How well do first-principles methods describe YbRh2Si2 (I4/mmm)?

Bulk modulus: calculated: r2SCAN 147 GPa | lab: 189 GPa (300 K)
Band gap: calculated: HSE06 0.00 eV; PBE 0.00 eV; r2SCAN 0.00 eV | lab: 0 eV (a metal, no gap)
Lattice constant a: calculated: r2SCAN 4.042 Å | lab: 4.011 Å (X-ray powder diffraction); 4.007 Å